DFT-PBE run on Si₂CGe [No. 31] finished: formation energy from the elements = 0.29 eV/atom
DFT-PBEsol run on bismuth disulfide [No. 12] finished: formation energy from the elements = -0.33 eV/atom
DFT-PBEsol run on Al₃AsSb₂ [No. 44] finished: formation energy from the elements = -0.21 eV/atom
DFT-PBEsol run on In₃AsSb₂ [No. 156] finished: formation energy from the elements = -0.10 eV/atom
MACE-MPA-0+D3(BJ) (machine-learned potential) run on β-platinum(II) iodide finished: formation energy from the elements = -0.43 eV/atom; vs experimental value: PtI2 (phase not stated): formation enthalpy -17 kJ/mol, or -0.0587 eV/atom (298.15 K)
PBE+D3(BJ) run on Si3GeC2O4 [C2] finished: formation energy from the elements = -1.38 eV/atom
PBE+D3 run on In₅GaP₂As₄ [No. 6] (remark: doubtful: it includes the strain energy of another functional's geometry) finished: formation energy from the elements = -0.25 eV/atom
SevenNet-l3i5 (machine-learned potential) run on YFe₃ [No. 166] finished: formation energy from the elements = -0.14 eV/atom
DFT (LDA) run on GeSb₂Se₂Te₂ [No. 160] (remark: doubtful: it includes the strain energy of another functional's geometry) finished: formation energy from the elements = -0.11 eV/atom
DFT-PBEsol run on TiSi₂TaC₄ [No. 156] (remark: doubtful: it includes the strain energy of another functional's geometry) finished: formation energy from the elements = -0.06 eV/atom
DFT-PBEsol run on beta-brass (CuZn) [Pm-3m] (remark: doubtful: it includes the strain energy of another functional's geometry) finished: formation energy from the elements = -0.09 eV/atom; vs experimental value: formation enthalpy -23.9 kJ/mol
DFT-r2SCAN run on silver bismuth tetraiodide [No. 74] finished: formation energy from the elements = -0.59 eV/atom